compound & space group & system & experiment & method & AFM transition temperature T_N from linear-response J_ij [K] \\
\hline
Ni4FeO5 & C2/m, monoclinic & - & - & r²SCAN linear response, Monte Carlo & 459 \\
RbFeO2 & I-42d, tetragonal & - & - & r²SCAN linear response, Monte Carlo & 1022 \\
CaVHO2 & P4/mmm, tetragonal & - & - & r²SCAN linear response, Monte Carlo & 537 \\
cubic KMnCl3 & - & transition: Néel & KMnCl3 (α, Pnma): Néel temperature 102 K & r²SCAN linear response, Monte Carlo & 163 \\
NaFeS2 & I-42d, tetragonal & - & - & r²SCAN linear response, Monte Carlo & 1023 \\
RbFeTe2 & C2/c, monoclinic & - & - & r²SCAN linear response, Monte Carlo & 347 \\
PbCuO2 & Imma, orthorhombic & transition: Néel & - & r²SCAN linear response, Monte Carlo & 147 \\
La2NiO4 & I4/mmm, tetragonal & - & La2NiO4 (Cmce): Néel temperature 320 K (roughly, in a field of 1 T, by SQUID magnetometry, on a single crystal) & r²SCAN linear response, Monte Carlo & 265 \\
CsMnFeP2 & Cmme, orthorhombic & transition: Néel & - & r²SCAN linear response, Monte Carlo & 446 \\
zinc-blende MnS & - & - & Néel temperature 100 K (β, zinc blende, approximate value) & r²SCAN linear response, Monte Carlo & 146 \\
SrCrO2 & P4/mmm, tetragonal & - & - & r²SCAN linear response, Monte Carlo & 594 \\
KFePdF6 & P42/mmc, tetragonal & - & - & r²SCAN linear response, Monte Carlo & 569 \\
LaAc3Fe4O12 & Pmc21, orthorhombic & - & - & r²SCAN linear response, Monte Carlo & 693 \\
NdCrOS & P4/nmm, tetragonal & transition: Néel & - & r²SCAN+U linear response, Monte Carlo & 574 \\
MgNi4O5 & R-3m, rhombohedral & - & - & r²SCAN linear response, Monte Carlo & 358 \\
Cs3Mn4Fe2Sb6 & C2/m & transition: Néel & - & PBE linear response, Monte Carlo & 275 \\